DFT results

Within DFT (r2SCAN), LaRhSi (P213) is found to have a cell volume per atom of 22 Å³ per atom. Within DFT-PBE, PtCaBa (I4/mmm) is found to have a cell volume per atom of 32 Å³ per atom. defect chalcopyrite Al2HgSe4 was studied in hybrid DFT (HSE06), where its cell volume per atom equals 26 Å³ per atom. Experimentally, it has a volume of 24.99 Å³/atom (diffraction). Within DFT (LDA), SnGa2Pd2Mg (R3m) is found to have a cell volume per atom of 18 Å³ per atom. Within DFT (r2SCAN), CaLaH5 (P4/mmm) is found to have a cell volume per atom of 12 Å³ per atom. Within DFT (r2SCAN), 2H-SiC (P63mc) is found to have a cell volume per atom of 10 Å³ per atom. Measurements on SiC (P63mc) find a volume of 10.34 Å³/atom (diffraction). ZrSiS (P4/nmm) was studied in r2SCAN+rVV10, where its cell volume per atom equals 17 Å³ per atom. Measurements on ZrSiS (P4/nmm) find a volume of 16.95 Å³/atom (diffraction). CuOCl (Pmmn) was studied in HSE06+D3, where its cell volume per atom equals 15 Å³ per atom. InNaS2 (R-3m) was studied in DFT (r2SCAN), where its cell volume per atom equals 21 Å³ per atom. Measurements on it find a volume of 20.76 Å³/atom (diffraction). AcIr3B (Pm-3m) was studied in r2SCAN+rVV10, where its cell volume per atom equals 16 Å³ per atom. AcPbI (P-3m1) was studied in vdW-DF-cx, where its cell volume per atom equals 41 Å³ per atom. Cd3GeSe5 (C222_1) was studied in r2SCAN+rVV10, where its cell volume per atom equals 28 Å³ per atom. ThSr2C6 (P-1) was studied in r2SCAN+rVV10, where its cell volume per atom equals 18 Å³ per atom. Ir3LaB2 (P6/mmm) was studied in DFT (r2SCAN), where its cell volume per atom equals 14 Å³ per atom. In the lab, it shows a volume of 13.82 Å³/atom (diffraction). Within r2SCAN+rVV10, Ni6Ac2La3Si6 (I4/mmm) (spin-restricted) is found to have a cell volume per atom of 20 Å³ per atom. Within DFT (r2SCAN), KLaF4 (I41/amd) is found to have a cell volume per atom of 17 Å³ per atom.